{"formula": "O₆Si₂Sn", "sg": "No. 21", "case": "+4.5% equibiaxial strain in (001), other strain components zero", "xc": "rigid-ion Morse (force field)", "elastic strain energy [meV atom⁻¹]": 44.51, "average in-plane normal stress (+ tensile, − compressive) [GPa]": 8.778}
{"formula": "As₆Ga₇Sb", "sg": "No. 119", "case": "+0.8% isotropic strain within the (001) plane", "xc": "PBEsol", "volume per atom [Å³/atom]": 23.7}
{"formula": "Ge3C", "sg": "R3m", "xc": "r2SCAN", "volume per atom [Å³/atom]": 17.3}
{"formula": "HgSO4", "sg": "F-43m", "xc": "LAK", "computed VBM–CBM gap [eV]": 2.14, "experiment": "HgSO4 (Pmn21): band gap 4.13 eV (298 K, UV-Vis-NIR transmittance)"}
{"formula": "Sn3TiS5Se3", "sg": "P3m1", "xc": "r2SCAN+SOC", "remark": "doubtful: it includes the strain energy of another functional's geometry", "E_form [eV/atom]": -0.67}
{"formula": "BRe₃", "sg": "No. 63", "case": "ε_[100] = -1%, uniaxial", "xc": "PBE", "density of states within about 0.2 eV of the Fermi energy [states/eV per atom]": 0.541, "elastic strain energy [meV atom⁻¹]": 1.638, "σ (uniaxial, tension positive) [GPa]": -4.393}
{"formula": "cadmium(II) iodide", "sg": "No. 137", "case": "in the unit cell of HgI₂", "xc": "r2SCAN+D3(BJ)", "bulk modulus K [GPa]": 14, "experiment": "unstrained CdI2 (phase not stated): bulk modulus 17.4 GPa"}
{"formula": "NiPtSi₂", "sg": "No. 26", "case": "+2% isotropic strain within the (010) plane", "xc": "LDA", "largest Si–ligand distance in the first coordination shell [Å]": 2.792, "out-of-plane strain normal to (010) [%]": -1.906}
{"formula": "HfO₈Si₂Zr", "sg": "No. 119", "case": "+1% isotropic strain within the (110) plane", "xc": "PBEsol", "computed minimum direct energy gap [eV]": 5.127}
{"formula": "wurtzite HgS", "sg": "P63mc", "xc": "PET-MAD-S 1.6 (machine-learned potential)", "G_Hill [GPa]": 12.83, "isotropic Young's modulus in the Voigt–Reuss–Hill (VRH) scheme [GPa]": 35.66, "elastic stiffness constant C11 [GPa]": 72.07, "elastic stiffness constant C12 [GPa]": 48.67, "elastic stiffness constant C13 [GPa]": 39.64, "elastic stiffness constant C33 [GPa]": 86.59}
{"formula": "lithium metaarsenite", "sg": "No. 99", "xc": "r2SCAN", "electron effective mass m* [mₑ]": 0.46}
{"formula": "Ga₂InN₄Sc", "sg": "No. 156", "xc": "GW (G0W0@PBE)", "computed minimum direct energy gap [eV]": 1.974}
{"formula": "Ni4In7Sb", "sg": "R3m", "case": "-1.2% biaxial strain in the (0001) plane", "xc": "PBE", "lattice constant a [Å]": 4.348, "c [Å]": 44.08, "volumetric mass density [g/cm^3]": 8.010, "⟨dNN⟩ [Å]": 2.667, "shortest Sb–X distance (X in the first shell) [Å]": 2.653, "largest Sb–ligand distance in the first coordination shell [Å]": 2.672}
{"formula": "ordered RuGe₀.₂₅Si₀.₇₅", "sg": "No. 146", "xc": "PW91", "remark": "doubtful: it includes the strain energy of another functional's geometry", "E_form [eV/atom]": -0.50}
{"formula": "Al₂As₄InLu", "sg": "No. 123", "xc": "revPBE", "density of states within about 0.2 eV of the Fermi energy [states/eV per atom]": 0.322}
{"formula": "Cu6S2HCl", "sg": "C2", "xc": "PET-OMat-S (machine-learned potential)", "volume per atom [Å³/atom]": 14.4}
{"formula": "O₈Si₃Zr", "sg": "No. 65", "xc": "r2SCAN", "computed minimum direct energy gap [eV]": 3.541}
{"formula": "fluorite CdF2", "sg": "Fm-3m", "xc": "PBE", "volume per atom [Å³/atom]": 13.8, "experiment": "volume 13.03 Å³/atom (diffraction)"}
{"formula": "Al₂KNaTe₄", "sg": "No. 97", "case": "ε_[001] = +1.5%, uniaxial", "xc": "r2SCAN", "remark": "without LO-TO splitting", "highest-frequency Γ mode without LO–TO splitting [cm^-1]": 339}
{"formula": "WMoS2Se2", "case": "sheet", "xc": "PBE", "lattice constant a [Å]": 3.255, "b-axis length [Å]": 11.26, "⟨dNN⟩ [Å]": 2.454, "thickness d from the bottommost to the topmost atom [Å]": 3.455, "shortest Se–X distance (X in the first shell) [Å]": 2.538, "largest Se–ligand distance in the first coordination shell [Å]": 2.560}
{"formula": "O₆RuSr₂Ti", "sg": "No. 123", "xc": "PBEsol", "remark": "doubtful", "volume per atom [Å³/atom]": 11.8}
{"formula": "BaO₆SrZr₂", "sg": "No. 38", "xc": "PET-MAD-S 1.6+D3(BJ) (machine-learned potential)", "volume per atom [Å³/atom]": 14.3}
{"formula": "MgO₄Y₂", "sg": "No. 139", "xc": "PBEsol", "volume per atom [Å³/atom]": 11.8}
{"formula": "CaH2O2", "case": "sheet, +3% biaxial strain in its plane", "xc": "PBEsol", "E_vac − E_VBM [eV]": 4.69}